First-principles data

Mg₂Hg₃Te₅ in I4̄m2 ((001)-plane biaxial strain: +1.6%, cell clamped out of plane) was studied in HSE06, where its mean distance to the nearest neighbour equals 2.845 Å, its shortest distance from Te to its first shell of neighbours equals 2.829 Å and its longest distance from Te to its first shell of neighbours equals 2.875 Å.
Within WC, L10 PtFe (remark: not the ground state) is found to have a magnetic moment of 0.00 μB/atom. Experiment gives it a net moment of 1.7 μB/atom.
Within PET-OMat-S (machine-learned potential), Hf₂S (dihafnium sulfide) in P6₃/mmc (+2.25% shear deformation between [0001] and [112̄0]) is found to have an energy relative to the unstrained cell of 2.940 meV/atom and a shear stress of 2.105 GPa.
AgGe₂Te₃ in C2/c (under biaxial strain of +1% in the (010) plane) was studied in CHGNet 0.3.0 (machine-learned potential), where its energy relative to the unstrained cell equals 0.400 meV/atom and its mean in-plane stress, positive in tension equals 0.238 GPa.
Within PET-OMat-S (machine-learned potential), CdZn4S2Se3 in R3m is found to have a lowest optical phonon at the zone centre (negative if imaginary) of 33.62 cm⁻¹.
Within r2SCAN, La₂NiCu in Amm2 (+4.5% shear deformation between [100] and [001]) is found to have a density of states within about 0.2 eV of the Fermi level of 0.894 states/eV per atom, a mean Fermi velocity of 3.273 10⁵ m/s, an energy relative to the unstrained cell of 2.042 meV/atom and a shear stress of 0.629 GPa.
Ir₄Ni₅Pt in Amm2 was studied in PET-OMat-S (machine-learned potential), where its lowest optical phonon at the zone centre (negative if imaginary) equals 77.11 cm⁻¹.
Within r2SCAN, MgGe₂ in R3̄m is found to have a density of states within about 0.2 eV of the Fermi level of 0.235 states/eV per atom, a mean Fermi velocity of 7.546 10⁵ m/s, a shear modulus (Hill average) of 32.52 GPa, a Young's modulus (Hill average) of 82.65 GPa, an elastic constant C11 of 115.9 GPa and an elastic constant C12 of 29.72 GPa.
CrIr₃ in P6₃/mmc was studied in r2SCAN, where its density of states within about 0.2 eV of the Fermi level equals 0.663 states/eV per atom, its spin polarisation near the Fermi level equals 37.64 % and its largest spin moment on one atom equals 1.983 μB.
In4GaP4As in R3m was studied in PET-MAD-S 1.6 (machine-learned potential), where its elastic constant C44 equals 27.92 GPa, its Poisson's ratio (Hill average) equals 0.290, its Vickers hardness (empirical estimate) equals 4.772 GPa, its longitudinal speed of sound in a polycrystal equals 4.714 km/s, its transverse speed of sound in a polycrystal equals 2.564 km/s and its elastic Debye temperature equals 290.7 K.
Within HSE06, Cr₇Ge in Pm3̄ is found to have a density of states within about 0.2 eV of the Fermi level of 0.436 states/eV per atom, a shear modulus (Hill average) of 113.5 GPa, a Young's modulus (Hill average) of 299.1 GPa, an elastic constant C11 of 556.9 GPa, an elastic constant C12 of 130.4 GPa and an elastic constant C44 of 72.34 GPa.
Within PET-OMat-S (machine-learned potential), C14 TaCo2 in P63/mmc (+1% biaxial strain in the (0001) plane) is found to have an energy relative to the unstrained cell of 3.153 meV/atom and a mean in-plane stress, positive in tension of 3.905 GPa.
Within MACE-MPA-0 (machine-learned potential), CoPtNi₄Al₈ in P2/m is found to have a shear modulus (Hill average) of 78.34 GPa, a Young's modulus (Hill average) of 199.2 GPa, a Poisson's ratio (Hill average) of 0.271, a longitudinal speed of sound in a polycrystal of 6.378 km/s, a transverse speed of sound in a polycrystal of 3.573 km/s and an elastic Debye temperature of 495.8 K.
NbAs₂ (niobium diarsenide) in C2/m ((001)-plane biaxial strain: +2.4%, cell clamped out of plane) was studied in BEEF-vdW, where its energy relative to the unstrained cell equals 18.08 meV/atom and its mean in-plane stress, positive in tension equals 6.340 GPa.
Within r2SCAN+SOC, KTiTe₂ in R3m is found to have a magnetic moment of 0.25 μB/atom.
SnPt2S4Se2 in P3m1 (+1.5% biaxial strain in the (0001) plane) was studied in HSE06+D3, where its strain normal to the (0001) plane equals -2.491 %.